formula & symmetry & case & theory & result & measured \\
\hline
Pb5SO8 & P21/c & +2% biaxial strain in the (001) plane & HSE06 & calculated minimum direct band gap 3.396 eV & - \\
NaAu$_{3}$TiTe$_{4}$ & P-43m & - & MS2 & volume per atom 29.4 A^3/atom & - \\
orthorhombic NiGe & - & ε$_{biax}$ = +1% in the (001) plane & r2SCAN & volume per atom 13.4 A^3/atom & unstrained NiGe (Pnma): volume = 13.40 Å³/atom (diffraction) \\
KBrF6 & R-3m & - & r2SCAN & arithmetic mean of the Voigt and Reuss shear moduli 10.38 GPa; Young's modulus (Voigt–Reuss–Hill average) 27.08 GPa; elastic tensor component C$_{11}$ 40.34 GPa; elastic tensor component C$_{12}$ 20.28 GPa; elastic tensor component C$_{13}$ 9.77 GPa & - \\
Ta$_{2}$NbRu$_{3}$ & P4/mmm & under an applied pressure of 20 GPa & PBEsol & electronic density of states near the Fermi level (within about 0.2 eV) 0.815 states/eV per atom & - \\
SnTe & Pnma & - & PBEsol & median photon energy of the optical transitions 1.561 eV; ΔE relative to the NiAs-type structure -38.09 meV/atom & - \\
CuGaSi2O6 & R3 & - & PBEsol & elastic tensor component C$_{33}$ 296.6 GPa; elastic tensor component C$_{44}$ 11.35 GPa; Poisson's ratio (Hill) 0.380 & - \\
WMoO$_{6}$ & P4/mmm & - & revTPSS & electronic density of states near the Fermi level (within about 0.2 eV) 0.177 states/eV per atom & - \\